Within GGA-PBEsol, TaFeP (0 0 1) [Pnma, #62] (3.4 Å film) (remark: doubtful) is found to have a computed bandgap energy of 0.0 eV. The point defect Vac$_{\mathrm{Ti}}^{0}$ in TiSi [Cmmm, #65] (32-atom cell, Ti-rich) was studied in GGA-PBEsol, where its E$_{form}$ equals 1.7 eV. The (110) surface of CePdBi [F-43m] (4.9 Å film) was studied in PET-OMat-S (machine-learned potential), where its specific surface energy equals 0.6 J/m^2. Within HSE, IrCo3Si4 [R3] (remark: doubtful: the step to a band edge, which was taken from another method's bands, may not hold here) is found to have a computed energy gap between occupied and unoccupied states of 0.000 eV. Within r2SCAN+D4, InF$_{3}$ (11$\bar{2}$0) [R$\bar{3}$c, #167] (8.1 Å film) (remark: doubtful: it includes the strain energy of another functional's geometry) is found to have a specific surface energy of 0.9 J/m^2. Within GGA-PBE, Mg3Au [P-3c1] is found to have a unit cell dimension a of 8.109 Å, a unit-cell parameter c of 8.573 Å, a mass density of 5.507 g cm⁻³, an average nearest-neighbor distance of 2.790 Å and a minimum nearest-neighbour distance of 2.736 Å. In experiments on it, a = 8.04, c = 8.46 Å (diffraction). The point defect Vac$_{\mathrm{Si}}^{0}$ (next to 3 Nb, 5 Si and 2 W) in NbWSi$_{4}$ [Cmmm, #65] (36-atom cell, from the pure elements) was studied in MACE-MPA-0 (machine-learned potential), where its E$_{form}$ equals 2.0 eV. MgCdSn$_{2}$Si$_{4}$O$_{12}$ [C2, #5] was studied in r2SCAN+D3(BJ) (remark: doubtful: it includes the strain energy of another functional's geometry), where its formation energy from the elements equals -2.5 eV per atom. Within PBE+D3(BJ), zinc blende MgSe (1 1 0) (6.3 Å film) (remark: doubtful: it includes the strain energy of another functional's geometry) is found to have a specific surface energy of 0.7 J/m^2. The (10-10) surface of Ga3PAs2 [P63mc] (10.2 Å film) was studied in RPBE, where its EA equals 3.6 eV. Ca$_{4}$PAsI$_{2}$ (0 1 0) [C2/m, #12] (6.5 Å film) was studied in HSE06@PBE, where its computed smallest valence-to-conduction band gap at the same k-point equals 1.383 eV. Within GGA-PBEsol, the point defect Nb$_{\mathrm{Li}}^{0}$ in ilmenite LiNbO$_{3}$ (40-atom cell) (remark: doubtful) is found to have a max. atomic spin moment m$_{s}$ of 0.639 μB. Within r²SCAN, the point defect Te$_{\mathrm{I}}$ in RbNaHI [P4mm, #99] (12.5% Te) is found to have a computed largest spacing between adjacent energy levels near the Fermi level of 3.550 eV and a computed energy gap between occupied and unoccupied states of 0.000 eV. The point defect Vac$_{\mathrm{Cu}}^{0}$ in BiCuSeO [P4/nmm, #129] (32-atom cell) was studied in GGA-PBE, where its average outward movement of the atoms coordinating the defect site equals -0.022 Å and its largest displacement of a host atom equals 0.068 Å. ZnSiSb$_{2}$ [R3m, #160] was studied in PBE+D3(BJ), where its electronic density of states near the Fermi level (within about 0.4 eV) equals 0.231 states/eV per atom. The point defect Se$_{\mathrm{S}}^{0}$ in Al$_{2}$SeS [P$\bar{6}$m2, #187] (32-atom cell) was studied in PBE+D3(BJ), where its average outward movement of the atoms coordinating the defect site equals 0.045 Å and its largest displacement of a host atom equals 0.045 Å.